Computed values

Crystal, Symmetry, System, experimental value, Functional, Theoretical E_gap [eV]
cubic RuSrO3, No. 221, -, "RuSrO3 (phase not stated): band gap 0 eV (metallic, no gap)", HSE06, 0.00
AlInBN3, No. 156, -, -, HSE06@PBE, 1.98
PbB2SnO6, No. 148, -, -, HSE06@PBE, 4.78
ordered Ge0.75Si0.25O2, No. 10, biaxially strained by -1% in the (100) plane, -, GW (G0W0@PBE), 4.87
Sb3GaP4, No. 8, -, -, GGA-PBEsol, 0.00
ZrSSe, -, "2D form, +2% equibiaxial in-plane strain", -, HSE06, 1.62
Ba2TiPbO6, Fm-3m, -, -, LDA, 1.42
CdMnC2O6, No. 148, in the unit cell of MnFeC2O6, -, HSE03, 3.73
O3-ScNaO2, -, biaxially strained by +1.5% in the (0001) plane, -, GGA-PBE, 4.05
WMgSr2O6, No. 225, -, "WMgSr2O6 (I4/m): band gap 3.6 eV (powder, diffuse reflectance)", HSEsol, 4.17
Ag2CO3, P21/m, -, band gap 2.5 eV (monoclinic), HSE06@PBE, 1.80
Al2InP3, No. 25, "-3.6% (010) biaxial strain, out-of-plane dimension fixed", -, HSE06@PBE, 1.86
NiCr2O3, No. 164, -, -, optB88-vdW, 0.00
MoWS2Te2, No. 156, -, -, HSE06, 0.63
ordered AgCl0.8Br0.2, No. 139, -, -, GFN1-xTB (tight binding), 1.28
alpha-TiO, No. 12, biaxially strained by +2% in the (001) plane, -, GGA-PBEsol, 0.00
W3Hf3Sb2, No. 155, -, -, GGA-PBEsol, 0.00
Ag3LiCl4, No. 215, biaxially strained by -3% in the (001) plane, -, HSE06, 3.40
ScCl3, No. 148, -, -, GW (G0W0@PBE), 6.48
bromargyrite (AgBr), -, biaxially strained by -0.5% in the (111) plane, "unstrained AgBr (Fm-3m): band gap 2.5 eV (powder, UV-vis diffuse reflectance)", GW (G0W0@LDA), 1.85
cubic RbGeI3, -, at p = 1 GPa, -, LDA (VWN), 0.41
Mg3CaH8, No. 71, at p = 3 GPa, -, GGA-PBEsol, 2.35
TaNbO5, Pmn21, -1.5% biaxial strain in the (001) plane, -, HSE06@PBE, 3.82
PtHfS2Se2, No. 6, -1% uniaxial strain parallel to [010], -, GW (G0W0@PBE), 1.09
Al2Ga2InP5, No. 44, biaxially strained by -3.6% in the (010) plane, -, GGA-PBE, 0.78
ZrTi3N4, Cmmm, +1% uniaxial strain along [100], -, GGA-PBE, 0.00
AlGa2Sb3, No. 156, -, -, HSE06@PBE, 0.91
high quartz (SiO2), -, +0.75% uniaxial strain parallel to [1-100], "unstrained SiO2 (quartz, P3121): band gap 9.0 eV (approximate)", HSE06@PBE, 7.44
TiZrCaSrO6, No. 112, +2% uniaxial strain parallel to [001], -, HSE06, 4.41
SnPbSeTe, No. 156, -, -, GGA-PBE, 0.29
MgCaLi2P2O8, No. 147, -, -, HSE06@PBE, 7.40
TiSiO4, No. 14, -, -, PBE0+D3(BJ), 3.94